Simulation summary

Within hybrid DFT (HSE06), glaserite-type K₃TmV₂O₈ (remark: 4f levels left out) is found to have a theoretical energy gap of 4.98 eV. Ba₂PbCl₆ (space group Fmm2, No. 42) was studied in hybrid DFT (HSE06), where its theoretical energy gap equals 4.48 eV. Within hybrid DFT (HSE06), rubidium acetylide (Rb₂C₂) (space group P6̄2m, No. 189) is found to have a theoretical energy gap of 4.65 eV. Within hybrid DFT (HSE06), matlockite-type strontium fluoroiodide is found to have a theoretical energy gap of 5.53 eV. Within hybrid DFT (HSE06), Li₂MgSnTe₄ (space group I4̄2m, No. 121) is found to have a theoretical energy gap of 1.79 eV. Within G0W0 with spin-orbit coupling, potassium iodate (KIO₃) (space group Pna2₁, No. 33) is found to have a theoretical energy gap of 5.00 eV. As measured, KIO3 (P1) has an optical gap of 4.02 eV (single crystal, 298 K, optical absorption edge). CdInGaTe₄ (space group I4̄, No. 82) (start: r²SCAN) was studied in GW (G0W0 from r²SCAN), where its theoretical energy gap equals 1.56 eV. Within hybrid DFT (HSE06), lithium magnesium germanate (Li₂MgGeO₄) (space group P2/c, No. 13) is found to have a theoretical energy gap of 5.83 eV. When Li2MgGeO4 (orthorhombic Pmn2_1, Pmn21) is measured, the band gap is 5.47 eV (powder, 300 K, diffuse reflectance spectroscopy). Sr2CaWO6 (space group I4/m) was studied in hybrid DFT (HSE06), where its theoretical energy gap equals 4.60 eV. Measurements on Sr2CaWO6 (double perovskite, P21/c) find a band gap of 3.51 eV (powder, optical gap quoted from earlier work). LiC5O4N2H3·H2O (space group P1) was studied in r²SCAN+rVV10, where its theoretical energy gap equals 3.24 eV. CaLa₃Bi₃Te (space group Pm3̄m, No. 221) (non-spin-polarized) was studied in DFT (r2SCAN), where its theoretical energy gap equals 0.00 eV. Within GW (G0W0 from r²SCAN), HgBrF (space group P-3m1) is found to have a theoretical energy gap of 4.02 eV. CaTl2Pb (space group P4/mmm) was studied in DFT-PBEsol, where its theoretical energy gap equals 0.00 eV. Within B3LYP, Cu₃Cl₄ (space group I4̄2m, No. 121) is found to have a theoretical energy gap of 0.00 eV. Within DD-r²SCANH, BeF₆ (space group I4/mmm, No. 139) is found to have a theoretical energy gap of 9.63 eV. Ruddlesden–Popper Ba₃Sn₂O₇ was studied in hybrid DFT (HSE06), where its theoretical energy gap equals 3.61 eV. Be2Al2S5 (space group P1) was studied in hybrid DFT (HSE06), where its theoretical energy gap equals 4.00 eV. Within hybrid DFT (HSE06), Cs2BiReO6 (space group R3) is found to have a theoretical energy gap of 3.89 eV. Within hybrid DFT (HSE06), MgGeI4 (space group P2/m) is found to have a theoretical energy gap of 3.14 eV. Pb₂(CO₃)F₂ (space group Cm, No. 8) was studied in hybrid DFT (HSE06), where its theoretical energy gap equals 4.05 eV. La4Pb3 (space group I-43d) was studied in DFT (r2SCAN), where its theoretical energy gap equals 0.00 eV. 1T-hafnium disulphide was studied in evGW0, where its theoretical energy gap equals 2.16 eV. When it is measured, the band gap is 1.96 eV (indirect). LaGaTeO₆ (space group P312, No. 149) was studied in hybrid DFT (HSE06), where its theoretical energy gap equals 5.29 eV. Within hybrid DFT (HSE06), Sr₈Al₁₂O₂₁Te₂ (space group Pm, No. 6) is found to have a theoretical energy gap of 3.37 eV.